DFT results

DD-r2SCANH predicts that ordered Mg₀.₇₅Zn₀.₂₅Se (Amm2, No. 38) has a calculated lowest direct bandgap of 4.035 eV.
PBEsol gives LuCo2Ge2 (I4/mmm) (remark: without LO-TO splitting) a highest optical phonon frequency at Γ of 320 cm⁻¹.
HSE06 predicts that NbPdGa (P6₃/mmc, No. 194) has a bulk elastic modulus of 181 GPa.
Measurements on unstrained GeO2 (rutile, P42/mnm) find a band gap of 4.68 eV (10 K, optical absorption). HSE06 predicts that alpha-cristobalite germania (ε_biax = +2% in the (110) plane) has a calculated lowest direct bandgap of 5.462 eV.
BEEF-vdW predicts that Ga8N5P3 (P3m1) has a volume per atom of 15.0 Å³/atom.
PET-OMat-S (machine-learned potential) gives Nb₂CSi (Pmn2₁, No. 31) a volume per atom of 14.3 Å³/atom.
PET-MAD-S 1.6 (machine-learned potential) predicts that Sc₂Al₃ (P4/m, No. 83) has a C44 of 76.53 GPa, a Poisson's ratio (Voigt–Reuss–Hill average) of 0.206, a polycrystalline longitudinal sound velocity of 7.134 km s⁻¹, an isotropic aggregate V_S of 4.340 km s⁻¹ and a θ_D^el of 537.9 K.
r²SCAN gives Sc₄Al₃N₇ (R3̄m, No. 166) a lowest zone-centre optic mode frequency (negative when imaginary) of 109.0 cm⁻¹, an isotropic average of the lattice thermal conductivity tensor at 300 K of 16.42 W m⁻¹ K⁻¹, a phonon thermal conductivity κ_ph in the plane normal to c at 300 K of 16.10 W m⁻¹ K⁻¹, a lattice contribution to the c-axis thermal conductivity at 300 K of 17.05 W m⁻¹ K⁻¹ and a direction-averaged lattice contribution to the thermal conductivity at 300 K with every element isotopically pure of 16.42 W m⁻¹ K⁻¹.
r2SCAN+D3(BJ) gives SrGaTaS₅ (C2/c, No. 15) a volume per atom of 23.0 Å³/atom.
LDA gives scandium tantalate (I4̄m2, No. 119) (-1.5% axial strain in the [001] direction) a volume per atom of 12.6 Å³/atom.
PBEsol predicts that HfNi₅ (Cmmm, No. 65) (same cell size and shape as HfPd₅) (remark: without LO-TO splitting) has a highest optical phonon frequency at Γ of 134 cm⁻¹.
PBEsol predicts that AgLaF4 (P4/mmm) has a C33 of 93.89 GPa, a C44 of 11.79 GPa, a Poisson's ratio (Voigt–Reuss–Hill average) of 0.368, a polycrystalline longitudinal sound velocity of 4.262 km s⁻¹, an isotropic aggregate V_S of 1.947 km s⁻¹ and a θ_D^el of 261.5 K.
Stillinger-Weber (force field) gives ordered HgS₀.₂₅Te₀.₇₅ (Cm, No. 8) a volume per atom of 31.3 Å³/atom.
SCAN+rVV10 gives Zr₃SeS₅ (R3, No. 146) (ε_biax = -1% in the (0001) plane) a calculated energy gap of 1.09 eV.
HSE06 gives V₄CuGa (Cmmm, No. 65) a volume per atom of 13.3 Å³/atom.
LDA gives Y₃PdIn₂ (P3̄m1, No. 164) a calculated energy gap of 0.00 eV.
r²SCAN gives In₄AlGaP₂As₄ (Cm, No. 8) (+1.5% biaxial strain parallel to (001), zero out-of-plane strain) an energy relative to the unstrained structure of 5.655 meV per atom and a mean in-plane stress σ_∥ (positive = tensile) of 2.274 GPa.
PBEsol gives Ir₂PdZn₄ (I4/mmm, No. 139) a volume per atom of 14.8 Å³/atom.
rVV10 predicts that GaBr2I (P-1) has a lowest zone-centre optic mode frequency (negative when imaginary) of 30.66 cm⁻¹.
rVV10 predicts that ordered PtS₀.₆SeTe₀.₄ (P3m1, No. 156) (-3% biaxial strain parallel to (0001), zero out-of-plane strain) (remark: without LO-TO splitting) has a highest optical phonon frequency at Γ of 298 cm⁻¹.
r²SCAN predicts that InAl₅As₃P₃ (P3m1, No. 156) has a formation enthalpy of -0.62 eV/atom.
r²SCAN predicts that AgNaSn₂Br₆ (R3, No. 146) has a conduction-band effective mass of 0.80 m_0.
optB88-vdW gives V₃GaO₈ (Cm, No. 8) a net magnetic moment μ of 0.17 μ_B/atom.
HSE06 gives Mg₂LaAs₂ (P3̄m1, No. 164) a formation enthalpy of -1.10 eV/atom.